With r2SCAN+U, we obtain for MnPt3O6 (space group Cmmm, #65) a largest atomic magnetic moment of 4.29 μB, a saturation magnetization of 0.00 T and an E(lowest non-FM order) − E(FM) of -13 meV per magnetic atom. Calculations on W6FeP2 (space group P-4m2, #115) with r²SCAN yield a largest atomic magnetic moment of 1.39 μB, a saturation magnetization of 0.00 T, an abs((N_↑ − N_↓)/(N_↑ + N_↓)) at EF of 0.0 % and an E(lowest non-FM order) − E(FM) of -3 meV per magnetic atom. Calculations on AlCmO3 (space group Pnma) with r²SCAN yield a largest atomic magnetic moment of 6.42 μB, a saturation magnetization of 0.00 T and an E(lowest non-FM order) − E(FM) of -13.6 meV per magnetic atom. With GGA-PBE, we obtain for VP2O7 (space group P21/m, #11) a largest atomic magnetic moment of 0.78 μB, a saturation magnetization of 0.11 T and an E(lowest non-FM order) − E(FM) of 1 meV per magnetic atom. With r2SCAN+U, we obtain for BaTmFe4O7 (space group C2) (remark: 4f moments left out) a largest atomic magnetic moment of 3.54 μB, a saturation magnetization of 0.00 T and an E(lowest non-FM order) − E(FM) of -46 meV per magnetic atom. With r²SCAN, we obtain for WCrReP (space group I-42m) a largest atomic magnetic moment of 2.26 μB, a saturation magnetization of 0.00 T, an abs((N_↑ − N_↓)/(N_↑ + N_↓)) at EF of 0.0 % and an E(lowest non-FM order) − E(FM) of -10 meV per magnetic atom. Calculations on LuNi5 (space group P6/mmm, #191) with GGA-PBE yield a largest atomic magnetic moment of 0.41 μB, a saturation magnetization of 0.23 T, an abs((N_↑ − N_↓)/(N_↑ + N_↓)) at EF of 40 % and an E(lowest non-FM order) − E(FM) of 7 meV per magnetic atom. With r2SCAN+rVV10, we obtain for GdPt2Sn (space group P63/mmc, #194) (remark: the magnetic order is undecided) a largest atomic magnetic moment of 7.06 μB, a saturation magnetization of 1.04 T, an abs((N_↑ − N_↓)/(N_↑ + N_↓)) at EF of 5 % and an E(lowest non-FM order) − E(FM) of 1 meV per magnetic atom. Calculations on MnCl2 (space group Pnnm, #58) with r2SCAN+U+rVV10 yield a largest atomic magnetic moment of 4.47 μB, a saturation magnetization of 0.00 T and an E(lowest non-FM order) − E(FM) of -33 meV per magnetic atom. With GGA-PBE, we obtain for LiMnN (space group F-43m) a largest atomic magnetic moment of 3.36 μB, a saturation magnetization of 0.00 T and an E(lowest non-FM order) − E(FM) of -407 meV per magnetic atom. Calculations on NpReB4 (space group Pbam) with r²SCAN (remark: the magnetic order is undecided) yield a largest atomic magnetic moment of 2.98 μB, a saturation magnetization of 0.56 T and an abs((N_↑ − N_↓)/(N_↑ + N_↓)) at EF of 54 %. With r2SCAN+rVV10, we obtain for CaMnNi4As4 (space group I-4m2, #119) a largest atomic magnetic moment of 3.83 μB, a saturation magnetization of 0.00 T, an abs((N_↑ − N_↓)/(N_↑ + N_↓)) at EF of 0.0 % and an E(lowest non-FM order) − E(FM) of -32 meV per magnetic atom. With r²SCAN, we obtain for Ba3Fe2RuO9 (space group R-3m, #166) a largest atomic magnetic moment of 3.79 μB, a saturation magnetization of 0.06 T, an abs((N_↑ − N_↓)/(N_↑ + N_↓)) at EF of 21 % and an E(lowest non-FM order) − E(FM) of -94 meV per magnetic atom. With r2SCAN+rVV10, we obtain for SrCuIO6 (space group P312, #149) a largest atomic magnetic moment of 1.02 μB, a saturation magnetization of 0.00 T and an E(lowest non-FM order) − E(FM) of -1 meV per magnetic atom. With r2SCAN+U, we obtain for TiRuO4 (space group I41/a, #88) a largest atomic magnetic moment of 0.99 μB, a saturation magnetization of 0.00 T and an E(lowest non-FM order) − E(FM) of -152 meV per magnetic atom. Calculations on Li2OsNbO6 (space group Pc) with r²SCAN yield a largest atomic magnetic moment of 1.10 μB, a saturation magnetization of 0.00 T and an E(lowest non-FM order) − E(FM) of -264 meV per magnetic atom. With r2SCAN+U, we obtain for NaLaCoWO6 (space group P21) a largest atomic magnetic moment of 2.61 μB, a saturation magnetization of 0.00 T and an E(lowest non-FM order) − E(FM) of -3 meV per magnetic atom. With r²SCAN, we obtain for Co3Se2 (space group C2) (remark: the magnetic order is undecided) a largest atomic magnetic moment of 1.78 μB, a saturation magnetization of 0.31 T, an abs((N_↑ − N_↓)/(N_↑ + N_↓)) at EF of 38 % and an E(lowest non-FM order) − E(FM) of -34.3 meV per magnetic atom. With r2SCAN+rVV10, we obtain for Lu4Bi3 (space group I-43d, #220) a largest atomic magnetic moment of 0.33 μB, a saturation magnetization of 0.17 T, an abs((N_↑ − N_↓)/(N_↑ + N_↓)) at EF of 1 % and an E(lowest non-FM order) − E(FM) of 23 meV per magnetic atom. Calculations on K3FeF6 (space group P21/c, #14) with r2SCAN+U (remark: the magnetic order is undecided) yield a largest atomic magnetic moment of 4.10 μB, a saturation magnetization of 0.35 T and an E(lowest non-FM order) − E(FM) of 0.0 meV per magnetic atom. With r²SCAN, we obtain for Ba2MnReO6 (space group R-3m, #166) a largest atomic magnetic moment of 4.05 μB, a saturation magnetization of 0.17 T, an abs((N_↑ − N_↓)/(N_↑ + N_↓)) at EF of 100 % and an E(lowest non-FM order) − E(FM) of 27 meV per magnetic atom. Experimentally, Ba2MnReO6 (Fm-3m) has a saturation moment per atom of 0.391 μB. With r²SCAN, we obtain for Ni2TiRuO6 (space group R3) a largest atomic magnetic moment of 1.52 μB, a saturation magnetization of 0.23 T and an abs((N_↑ − N_↓)/(N_↑ + N_↓)) at EF of 100 %. With r²SCAN, we obtain for CeTi2Si2C (space group P4/mmm) a largest atomic magnetic moment of 0.73 μB, a saturation magnetization of 0.00 T and an abs((N_↑ − N_↓)/(N_↑ + N_↓)) at EF of 0.0 %. Calculations on La4Ag4O9 (space group Cm, #8) with r²SCAN yield a largest atomic magnetic moment of 0.75 μB, a saturation magnetization of 0.00 T and an E(lowest non-FM order) − E(FM) of -59 meV per magnetic atom.